P1 Si1 V6 in Pm-3, no. 200 | r2SCAN | average volume per atom 12 Å³ per atom
Ba2 Mg1 Sn1 Te5 in Cmc2_1, no. 36 | r2SCAN+rVV10 | average volume per atom 36 Å³ per atom
Pt2 S7 Y2 in Fd-3m, no. 227 | r2SCAN | average volume per atom 20 Å³ per atom
Br1 Gd1 Mn1 in P-3m1, no. 164 | r2SCAN+rVV10 | average volume per atom 26 Å³ per atom
ZnTa2O6 in P321 | r2SCAN | average volume per atom 11 Å³ per atom; vs measured: ZnTa2O6 (Pbcn): volume 11.32 Å³/atom (diffraction)
BaPb2(BO3)2 in P-3 | r2SCAN+rVV10 | average volume per atom 18 Å³ per atom
Au1 Ge1 Te1 in Pca2_1, no. 29 | r2SCAN | average volume per atom 24 Å³ per atom
Al1 La1 Y2 in Amm2, no. 38 | r2SCAN | average volume per atom 29 Å³ per atom
FrMn(HSO4)(SO4)·2H2O in P1, no. 1 | r2SCAN+U | average volume per atom 13 Å³ per atom
SrFeCmO4 in I4mm, no. 107 | r2SCAN+U | average volume per atom 13 Å³ per atom
La6Ru2PtCl3 in C2/m | r2SCAN+rVV10 | average volume per atom 28 Å³ per atom
B2 O6 Rb1 U1 in R-3, no. 148 | r2SCAN+U | average volume per atom 15 Å³ per atom